orthorhombic GeS2 [Fdd2, No. 43]; HSE06; lattice constant a 10.96 Å; lattice constant b 22.80 Å; lattice constant c 8.318 Å [experiment: a = 11.66, b = 22.34, c = 6.86 Å (diffraction, on the paper's own axes)]
galena (PbS) [Fm-3m], Ag substituting for Pb, 1 in 16; r²SCAN+rVV10; lattice constant a 5.894 Å; mean distance from the doped site to its 6 nearest neighbours 2.882 Å; change in volume per atom -2.661 %
monoclinic MgNi6Ti5 [C2/m, No. 12], Sc_Ti (site 2 of 3), 1 in 10; r2SCAN; lattice constant a 7.380 Å; lattice constant b 12.79 Å; lattice constant c 4.247 Å; mean distance from the doped site to its 8 nearest neighbours 2.691 Å; change in volume per atom 1.268 %
rhombohedral C7Si6Ta [R3m, No. 160], N_C (site 2 of 7), 14.3% N; r2SCAN; lattice constant a 3.087 Å; lattice constant c 54.33 Å; mean distance from the doped site to its 3 nearest neighbours 1.823 Å; change in volume per atom -1.954 %
orthorhombic HRbS [Cmcm, No. 63]; HSE06; lattice constant a 4.980 Å; lattice constant b 7.361 Å; lattice constant c 8.763 Å; density 2.451 g/cm³; mean distance to the nearest neighbour 2.005 Å; shortest distance between two atoms 1.342 Å
rhombohedral CaCuPdZn [R3m, No. 160]; r2SCAN; lattice constant a 4.293 Å; lattice constant c 14.64 Å; density 5.871 g/cm³; mean distance to the nearest neighbour 2.600 Å; shortest distance between two atoms 2.509 Å
orthorhombic CuIn3La [Fmm2, No. 42]; PBEsol; lattice constant a 6.391 Å; lattice constant b 6.406 Å; lattice constant c 11.34 Å; density 7.822 g/cm³; mean distance to the nearest neighbour 2.706 Å; mean distance from Cu to its 5 nearest neighbours 2.577 Å
tetragonal IrPtSc2 [P4/mmm, No. 123]; r2SCAN; lattice constant a 3.234 Å; lattice constant c 6.550 Å; density 11.56 g/cm³; mean distance to the nearest neighbour 2.809 Å; shortest distance between two atoms 2.804 Å
hexagonal C2SeSnTi4 [P-6m2, No. 187]; r2SCAN; lattice constant a 3.215 Å; lattice constant c 12.67 Å
hexagonal AuPSr [P63/mmc, No. 194], Pb_Au, 1 in 8; r2SCAN; lattice constant a 4.364 Å; lattice constant c 8.706 Å; mean distance from the doped site to its 3 nearest neighbours 2.753 Å; change in volume per atom 3.272 %
ZrRhAl5 [P4/mmm]; r2SCAN; lattice constant a 4.178 Å; lattice constant c 6.752 Å
tetragonal HfSnZr [P4/nmm, No. 129], Pb_Sn, 1 in 8; r2SCAN; lattice constant a 4.155 Å; lattice constant c 7.921 Å; mean distance from the doped site to its 9 nearest neighbours 3.031 Å; change in volume per atom 0.460 %
rhombohedral Ca4Ni [R-3m, No. 166], Zn_Ni, 1 in 7; r2SCAN; lattice constant a 7.940 Å; lattice constant c 9.720 Å; mean distance from the doped site to its 6 nearest neighbours 2.951 Å; change in volume per atom 2.014 %
rhombohedral FeO6Rb2Se2 [R-3m, No. 166], Ag_Fe, 1 in 4; r2SCAN; lattice constant a 5.626 Å; lattice constant c 19.59 Å; mean distance from the doped site to its 6 nearest neighbours 2.548 Å; change in volume per atom 1.530 %
Fr2NaTlF6 [Fm-3m], O substituting for F, 16.7% O; r2SCAN; lattice constant a 9.100 Å; mean distance from the doped site to its 2 nearest neighbours 2.332 Å; change in volume per atom -0.160 %
tetragonal Ag11Nb4S16Zn [I-42m, No. 121]; r2SCAN; lattice constant a 12.02 Å; lattice constant c 12.17 Å
trigonal AlIn5Sb6 [P3m1, No. 156], As_Sb (site 4 of 6), 1 in 18; r2SCAN; lattice constant a 4.570 Å; lattice constant c 22.40 Å; mean distance from the doped site to its 4 nearest neighbours 2.627 Å; change in volume per atom -1.181 %
L11 PtCu [R-3m], In substituting for Pt, 1 in 16; r2SCAN; lattice constant a 2.735 Å; lattice constant c 12.74 Å; mean distance from the doped site to its 12 nearest neighbours 2.724 Å; change in volume per atom 1.120 %
TiTaWAl [P4mm]; r2SCAN; lattice constant a 3.281 Å; lattice constant c 6.102 Å; density 11.12 g/cm³; mean distance to the nearest neighbour 2.758 Å; shortest distance between two atoms 2.744 Å
graphite (C) [P63/mmc], Zn substituting for C (site 1 of 2), 1 in 48; r²SCAN+rVV10 (remark: doubtful: the cell's symmetry or starting geometry may have kept it from a lower structure); lattice constant a 2.492 Å; lattice constant c 6.661 Å; mean distance from the doped site to its 3 nearest neighbours 1.736 Å; change in volume per atom 3.469 %
orthorhombic CrW2 [Cmcm, No. 63]; r2SCAN; lattice constant a 3.078 Å; lattice constant b 12.97 Å; lattice constant c 4.360 Å; density 16.02 g/cm³; mean distance to the nearest neighbour 2.608 Å; shortest distance between two atoms 2.585 Å
PrRu4As12 [Im-3]; PBEsol; lattice constant a 8.480 Å [experiment: a = 8.496 Å (X-ray diffraction)]
tetragonal Cd2HfMg [P4/mmm, No. 123]; r2SCAN; lattice constant a 4.705 Å; lattice constant c 3.730 Å; density 8.599 g/cm³; mean distance to the nearest neighbour 3.002 Å; mean distance from Cd to its 14 nearest neighbours 3.199 Å
monoclinic BiCuS3Sr [P21/m, No. 11]; r2SCAN; lattice constant a 8.473 Å; lattice constant b 3.974 Å; lattice constant c 8.667 Å; density 5.322 g/cm³; mean distance to the nearest neighbour 2.634 Å; β of the conventional cell 102.7 °